First-principles data

BiSbS3, sheet, +1.6% biaxial strain in its plane | GGA-PBEsol | strain energy Es: 3.885 meV atom⁻¹ | average in-plane stress (tensile positive): 1.493 N/m
alpha-silicon nitride (P31c) | mBJ | effective mass of electrons: 0.58 m₀ [measured: Si3N4 (amorphous): electron mass = 0.5 m_e (film, approximate value)]
ordered W₀.₅Mo₀.₅O₃ (Fm3̄m), (001) plane strained biaxially by +2.4%, remaining dimensions unchanged | GGA-PBEsol (remark: doubtful: the gap is so narrow that the bands may be crossed or inverted) | theoretical bandgap energy: 0.1 eV
hexagonal close-packed nickel | MEAM (force field) | GH: 89.60 GPa | VRH Young's modulus: 231.6 GPa | total energy with respect to the face-centered cubic phase: 9.97 meV atom⁻¹ | Poisson's ratio (Voigt–Reuss–Hill average): 0.292 | polycrystalline P-wave velocity: 5.851 km s⁻¹ | isotropic aggregate VS: 3.170 km s⁻¹ [measured: Ni (Fm-3m): shear modulus = 77 GPa (approximate), longitudinal speed of sound = 5.6 km/s (isotropic); Ni (fcc, Fm-3m): Young's modulus = 200 GPa (298 K), transverse speed of sound = 3105 m/s (polycrystal); Ni (phase not stated): Poisson's ratio = 0.31 (polycrystal, 298 K, wrought, value given for metal and its alloys)]
ordered Ti₀.₅Hf₀.₅ (Pmm2) | GGA-PBEsol | longest Hf bond length in the first coordination shell: 3.200 Å
HfZrTiO₆ (P3m1) | GGA-PBE | theoretical bandgap energy: 1.9 eV
tetragonal potassium hexachlorostannate | LDA (remark: doubtful: it includes the strain energy of another functional's geometry) | total-energy difference E − E_Fm3̄m: -5.74 meV atom⁻¹
IrCuAl (C2/m) | r²SCAN | formation energy: -0.4 eV atom⁻¹
PdNi (Fd-3m) | LDA | theoretical bandgap energy: 0.0 eV
titanium diselenide, 2D slab | HSE (remark: doubtful: this k-mesh is coarse for a metal) | workfunction: 5.1 eV
La2MnAlO6 (C2/m) | revPBE | electronic density of states near the Fermi level (within about 0.2 eV): 0.134 states/eV per atom | spin polarization near the Fermi level: 100 % | highest spin magnetic moment among all atomic sites: 3.493 μB
molybdenum mononitride (I4/mmm) | PBE+D3(BJ) (remark: doubtful: the k-mesh, or the interpolation on it, may be too coarse) | electronic density of states near the Fermi level (within about 0.2 eV): 0.459 states/eV per atom
MnFe2Pt4Ni5 (Pmmm) | SevenNet-l3i5 (machine-learned potential) | GH: 71.58 GPa | VRH Young's modulus: 192.0 GPa | Poisson's ratio (Voigt–Reuss–Hill average): 0.341 | polycrystalline P-wave velocity: 4.739 km s⁻¹ | isotropic aggregate VS: 2.326 km s⁻¹ | Debye temperature from elastic constants: 330.9 K
FePt3Ni2 (Pmmm), +1.5% biaxial strain in the (001) plane, other dimensions held | EAM (force field) | strain energy Es: 8.018 meV atom⁻¹ | avg. in-plane stress (+ = tension): 6.564 GPa
ordered Ge₀.₅Si₀.₅O₂ (F4̄3m) | GGA-PBE | bulk modulus K: 127 GPa
IrAg₃ (Cmmm), under 4 GPa pressure | LDA (VWN) | electronic density of states near the Fermi level (within about 0.2 eV): 0.597 states/eV per atom | average Fermi velocity: 5.431 10⁵ m/s
ZrTe₂O₈, 2D slab, at the lattice parameters of ZrMo₂O₈ | GGA-PBEsol | electron affinity: 6.4 eV
NaAg4I5 (C2/m) | GGA-PBE | mean I-site bond distance (CN = 6): 3.114 Å
ordered Ge₀.₅₆₂₅Si₀.₄₃₇₅ (P3m1), +1% isotropic strain within the (101̄0) plane | GGA-PBE | volume per atom: 22 Å3/atom
SnGeSeTe (Pmn21) | HSE06@PBE | theoretical bandgap energy: 0.6 eV
TaGeSi (I4mm), (001) plane strained biaxially by +1.5%, remaining dimensions unchanged | r²SCAN | electronic density of states near the Fermi level (within about 0.2 eV): 0.275 states/eV per atom | average Fermi velocity: 8.100 10⁵ m/s
D022 TiAl3 (I4/mmm), at 1.5 GPa | GGA-PBEsol | electronic density of states near the Fermi level (within about 0.2 eV): 0.426 states/eV per atom | average Fermi velocity: 4.661 10⁵ m/s | free-carrier plasma energy averaged over all directions: 4.266 eV | intraband plasma energy for polarisation parallel to the basal plane: 4.392 eV | Drude plasma energy ħω_p along the c axis: 4.002 eV | orientation-averaged ρλ product: 14.32 10⁻¹⁶ Ω m²
Mn4Co11Ge5 (R-3m) | GGA-PBE | net magnetic moment μ: 1.2 μ_B/atom
HfO2 (Pca21), -0.8% uniaxial strain along [010] | GGA-PBEsol | volume per atom: 11 Å3/atom [measured: unstrained HfO2 (P21/c): volume = 11.53 Å³/atom (diffraction)]
TiGe2O6 (C2), +2.25% biaxial strain in the (001) plane | GGA-PBE | volume per atom: 17 Å3/atom
TiMoCo4 (P-6m2), +3.6% shear strain between [0001] and [1-100] | GGA-PBE | net magnetic moment μ: 0.4 μ_B/atom
Ti₃CoSi₃Ge (Pm) | GGA-PBE | formation energy: -0.5 eV atom⁻¹
YScGaN₃ (C2/m) | MS2 | hole effective mass (harmonic mean over directions): 0.451 m₀
SrCr₂Co₆P₅ (Pmmn) | GGA-PBE | highest spin magnetic moment among all atomic sites: 1.220 μB
ordered Ta₀.₂₅Nb₀.₇₅P (Pmm2) | MACE-MPA-0 (machine-learned potential) | volume per atom: 16 Å3/atom
TiNbSe4 (Cmmm) | r²SCAN | theoretical bandgap energy: 0.0 eV
Hf₂CN (R3̄m), (0001) plane strained biaxially by -3%, remaining dimensions unchanged | GGA-PBEsol | electronic density of states near the Fermi level (within about 0.2 eV): 0.218 states/eV per atom | average Fermi velocity: 9.182 10⁵ m/s | avg. in-plane stress (+ = tension): -22.86 GPa